Simulation summary

HSE06 run on Ta2NbV2N5 (space group P3m1) finished: volume = 9.8 Å³/atom
optB88-vdW run on Au4PtBa (space group #65), P = 4 GPa finished: volume = 21.2 Å³/atom
LDA run on SnHfSe4 (space group #10) finished: volume = 24.3 Å³/atom
HSE06 run on Cd4Zn2Se3STe2 (space group C2) finished: volume = 28.2 Å³/atom
r2SCAN+D3(BJ)-ATM+SOC run on Ga2TeS4 (space group #12) finished: volume = 23.8 Å³/atom
r2SCAN run on WHfSi (space group #62) finished: volume = 16.4 Å³/atom
LDA run on WZrK2O6 (space group #225) finished: volume = 12.6 Å³/atom
PBEsol run on AuAgY2Ca2Te6 (space group #38) finished: volume = 28.1 Å³/atom
r2SCAN run on BiLaO2I2 (space group #99) finished: volume = 26.5 Å³/atom
r2SCAN run on chalcopyrite ZnSiAs2 finished: volume = 21.5 Å³/atom
PET-OMAD-S (machine-learned potential) run on MgAg2Sn (space group P4/mmm) finished: volume = 18.9 Å³/atom
PET-OMAD-S (machine-learned potential) run on ordered In0.5Ga0.5N (space group #160) finished: volume = 13.4 Å³/atom
optPBE-vdW run on ZrGeO4 (space group #141), -1% isotropic strain within the (001) plane finished: volume = 12.0 Å³/atom; vs lab value: unstrained ZrGeO4 (I41/a): volume = 10.41 Å³/atom (diffraction)
r2SCAN run on BaSe2 (space group C2/m) finished: volume = 32.1 Å³/atom; vs lab value: BaSe2 (C2/c): volume = 33.10 Å³/atom (diffraction)
HSE06+D3(BJ) run on α-oxygen (O), P = 4.5 GPa finished: volume = 13.0 Å³/atom
r2SCAN+SOC run on TiTa2Nb3C3 (space group R3) finished: volume = 13.8 Å³/atom
r2SCAN+D3(BJ) run on cubic CaSiO3 perovskite (space group Pm-3m) finished: volume = 9.0 Å³/atom; vs lab value: CaSiO3 (P-1): volume = 13.36 Å³/atom (diffraction)
r2SCAN run on Ca4N2ClI (space group R-3m) finished: volume = 20.8 Å³/atom
r2SCANh run on Hf4Ir4BiSb3 (space group P-43m) finished: volume = 20.9 Å³/atom
PBEsol run on Sn2SSe (space group C2/m) finished: volume = 25.0 Å³/atom
r2SCAN+rVV10 run on TiZr2S5Se (space group #8) finished: volume = 22.2 Å³/atom
r2SCAN run on Zn2CaO3 (space group #71) finished: volume = 11.6 Å³/atom
r2SCAN run on Cu5Rh (space group #155) finished: volume = 12.0 Å³/atom
PBEsol run on CrB-type VB finished: volume = 8.9 Å³/atom; vs lab value: volume = 9.16 Å³/atom (295 K, diffraction)